* KHI2 in Pmmn: r2SCANh volume 42 Å³/atom
* Te5S in C2, temperature: 300, bands: hse06, carriers: electrons, doping: 19: strained cells' stresses (r2SCAN+rVV10) longitudinal modulus, as AMSET was given it 42 GPa
* In4S3 in P2/m: r2SCAN meta-GGA volume 27 Å³/atom
* MgBeGe2As4 in I-4: r2SCAN meta-GGA formation energy -0.3 eV/atom
* barium silver selenide (BaAg3Se3) in Cmcm: r2SCAN+rVV10 volume 26 Å³/atom
* manganese vanadium oxide (MnV2O6) in P42/mnm: r2SCANh volume 10 Å³/atom; vs measured: MnV2O6 (C2/m): volume = 11.39 Å³/atom (diffraction)
* Sb2Se2S in P63mc: r2SCAN+rVV10 density 5.47 g/cm³, energy above competing phases 24 meV/atom, cohesive energy 3.09 eV/atom
* barium magnesium molybdenum oxide (BaMgMo3O8) in P63mc, temperature: 300: r2SCAN+U lattice thermal conductivity along c at 300 K by the Boltzmann equation in r2SCAN+U 3.46 W/(m K)
* strontium magnesium chromium hydride (Sr2Mg2CrH8) in R-3m: HSE06 hybrid DFT theoretical least direct gap 0.97 eV, theoretical band gap with spin-orbit coupling 0.90 eV
* hafnium cobalt rhodium antimonide (Hf2CoRhSb2) in I-42d: r2SCAN meta-GGA formation energy -0.9 eV/atom
* vanadium rhodium boride (VRhB3) in Cmcm: G0W0@r2SCAN lifetime of electrons at 2 eV by G0W0 4.5 fs, inelastic mean free path of electrons at 2 eV by G0W0 1.3 nm, inelastic mean free path of electrons at 5 eV by G0W0 0.7 nm, lifetime of holes at 2 eV by G0W0 6.8 fs, inelastic mean free path of holes at 2 eV by G0W0 1.8 nm
* Tl2ZnSiSe4 in I-42m, (110)-oriented surface: r2SCAN meta-GGA surface energy 0.1 J/m2
* RbTlIn2TeSe3 in C2: r2SCAN+rVV10 formation energy -0.8 eV/atom
* AgAuSb2Te2 in Cc, temperature: 300: r2SCAN+rVV10 lattice thermal conductivity in its best direction at 300 K by the Boltzmann equation in r2SCAN 1.75 W/(m K), mean lattice thermal conductivity with one isotope of each element at 300 K by the Boltzmann equation in r2SCAN 1.44 W/(m K), share of the heat-carrying phonons' scattering that is by four-phonon collisions at 300 K by the Boltzmann equation in r2SCAN 14.2 %, free path beyond which half of the heat is carried at 300 K by the Boltzmann equation in r2SCAN 32.0 nm, lattice thermal conductivity along a at 300 K by the Boltzmann equation in r2SCAN 1.73 W/(m K), lattice thermal conductivity along b at 300 K by the Boltzmann equation in r2SCAN 0.85 W/(m K)
* Al2O3 in Cmc21: r2SCAN meta-GGA net magnetic moment 0.0 μB/atom
* TiNbO3N in P21/c: r2SCAN meta-GGA bulk modulus 186 GPa
* K2CuCdSiAs3 in Pm: r2SCAN with independent particles and HSE06's gap, at long wavelengths long-wave birefringence by independent particles 1.331, long-wave refractive index by independent particles 2.93
* molybdenum ruthenium boride (MoRuB4) in Pmmn: r2SCAN meta-GGA formation energy -0.4 eV/atom
* NiO2 in Fd-3m, temperature: 300: r2SCAN+U lattice thermal conductivity along c at 300 K by the Boltzmann equation in r2SCAN+U 95.99 W/(m K), rise in the lattice thermal conductivity in r2SCAN+U at 300 K with one isotope of each element 11.1 %
* CuAlGe2As4 in I-4: r2SCAN meta-GGA density 5.02 g/cm³, energy above competing phases 4 meV/atom, cohesive energy 3.54 eV/atom
* BaGe4O9 in P321, (02-21) surface: r2SCAN meta-GGA surface energy 1.1 J/m2
* Ba3SrGa3Al3O12Te in R3: r2SCAN meta-GGA net magnetic moment 0.0 μB/atom
* ZnSb2 in P21/c, temperature: 600, bands: hse06, carriers: electrons, doping: 19: strained cells' levels (r2SCAN, without spin-orbit coupling) electrons' deformation potential 2.4 eV
* Cs3TlHf2O6 in Ama2: r2SCAN meta-GGA bulk modulus 35 GPa